Computed values

| crystal | space group | case | expt. | functional | remark | result |
|---|---|---|---|---|---|---|
| Ga₇N₂P₅ | R3m, #160 | - | - | PBEsol | - | G_Hill 52.23 GPa; aggregate Young's modulus Y (VRH) 132.8 GPa; elastic stiffness coefficient c11 164.6 GPa; elastic stiffness coefficient c12 64.92 GPa; elastic stiffness coefficient c13 51.00 GPa; elastic stiffness coefficient c33 209.6 GPa |
| SnPt₂Se₆ | P3̄m1, #164 | (0001) biaxial strain, ε = +1% | - | r2SCAN+D3(BJ) | - | D(E) averaged from about 0.2 eV below to about 0.2 eV above EF 0.100 states/eV per atom; strain energy 2.315 meV atom⁻¹; average in-plane stress (σxx + σyy)/2 (tensile > 0) 1.586 GPa |
| CuCNS | P6₃mc, #186 | - | CuCNS (rhombohedral beta-CuCNS, R3m): smallest direct gap = 3.84 eV (film, UV-vis absorption) | PBEsol | - | calculated Eg (direct) 2.262 eV |
| Fr2NbSeBr5 | I4mm | - | - | r2SCAN | doubtful | harmonic mean of the directional hole effective masses 1.822 m_0 |
| In₄CN₂O | I4̄2m, #121 | - | - | r2SCAN | without LO-TO splitting | highest Γ-point phonon frequency 646 cm^-1 |
| CsRbPtH₂ | R3m, #160 | - | - | PBEsol | - | cell volume per atom 29 Å^3/atom |
| LaAgO₂ | P6₃/mmc, #194 | - | - | r2SCAN | without LO-TO splitting | highest Γ-point phonon frequency 622 cm^-1 |
| YNiHgGe2 | I-4m2 | - | - | SevenNet-l3i5 (machine-learned potential) | - | cell volume per atom 19 Å^3/atom |